orthorhombic TaNiAl [Amm2] by DFT (r2SCAN) => K_0 191 GPa
rhombohedral NaBa3VO6 [R-3c] by hybrid DFT (HSE06) => calculated minimum vertical gap between the valence and conduction bands 3.35 eV, calculated energy gap including spin-orbit interaction 3.35 eV
orthorhombic HfCoCu [Cmcm] by DFT (r2SCAN) => net magnetization 0.00 μB per atom
rhombohedral GaGe6Te8(11-23) slab [R-3] by r2SCAN+rVV10 (remark: perhaps lowered by a distortion) => surface energy 0.26 J/m²
orthorhombic Sc5As2Te [Pnma] by r2SCAN+rVV10 => net magnetization 0.00 μB per atom
Ag7Al3 [C2/m], (510) surface by DFT (r2SCAN) => surface energy 0.92 J/m²
monoclinic Li2ZnGeO4 [Pc] by r2SCAN+rVV10 => atomic volume 10.7 Å3/atom
tetragonal Ti8N5 [P-4m2] by DFT (r2SCAN) => calculated VBM–CBM gap 0.00 eV
monoclinic Ag2ZnSnSeS3 [Cm] by r2SCAN+rVV10 => atomic volume 23.3 Å3/atom
orthorhombic Rb2Ag2HfS4 [C222] by DFT (r2SCAN) => optical dielectric constant calculated with r2SCAN 4.30
tetragonal BaTa4O6 [P4/mmm] by DFT (r2SCAN) => atomic volume 13.0 Å3/atom
Hf3C2N [P-3m1] by DFT (r2SCAN) => crystallographic density D_x 12.99 g/cm3, energy above the convex hull of competing phases 7 meV atom⁻¹, cohesive energy 7.94 eV per atom, D(E_F) 0.15 per eV per atom
tetragonal Sc4GeSe3 [I4/mmm] by r2SCAN+rVV10 => net magnetization 0.00 μB per atom
cubic Rb3SbSe3 [P2_13] by r2SCAN+rVV10 => crystallographic density D_x 3.97 g/cm3, energy above the convex hull of competing phases -95 meV atom⁻¹, cohesive energy 3.04 eV per atom
hexagonal KCrO2 [P6_3/mmc] by r2SCAN+U => highest magnetic moment on any atom 2.47 μ_B, saturation magnetisation μ_0M_s 0.00 T, FM stabilisation energy against the most favourable competing order -3 meV per magnetic atom
cubic NbCoSn(111) slab [F-43m], spin polarization neglected by DFT (r2SCAN) (remark: may be polar) => surface energy 2.17 J/m²
orthorhombic Zr5Mn [Cmmm] by DFT (r2SCAN) => atomic volume 21.1 Å3/atom
pyrochlore In2Ge2O7 by DFT (r2SCAN) => atomic volume 10.5 Å3/atom; vs expt.: In2Ge2O7 (C2/m): volume = 12.54 Å³/atom (diffraction)
tetragonal Sc4In2O(001) slab [I4/mmm] by DFT (r2SCAN) => vacuum work function 3.62 eV
Li3Ga14 [R3m] by r2SCAN+rVV10 => crystallographic density D_x 4.99 g/cm3, energy above the convex hull of competing phases 17 meV atom⁻¹, cohesive energy 2.94 eV per atom, D(E_F) 0.25 per eV per atom
Cs2BaP2O7 [R-3m], no spin by DFT (r2SCAN) => atomic volume 20.0 Å3/atom; vs expt.: Cs2BaP2O7 (P21/c): volume = 18.54 Å³/atom (296 K, diffraction)
AgCd2GaSe4 [Cm] by G0W0 from r2SCAN (with r2SCAN's spin-orbit coupling added) => calculated E_g^dir (G0W0+SOC) 0.50 eV, calculated energy difference between the lowest direct and fundamental quasiparticle gaps (G₀W₀ including spin–orbit coupling) 0.00 eV
rhombohedral La2MgRuO6 [R-3], copper interstitial by DFT (r2SCAN) => E_bind (single Cu interstitial) -3.72 eV, ΔV_rel(Cu_i) 18.9 Å³, change in the cell's net magnetic moment due to a single copper interstitial -1 μ_B
Zr3N [R-3c], (01-12) surface by DFT (r2SCAN) => surface energy 1.95 J/m²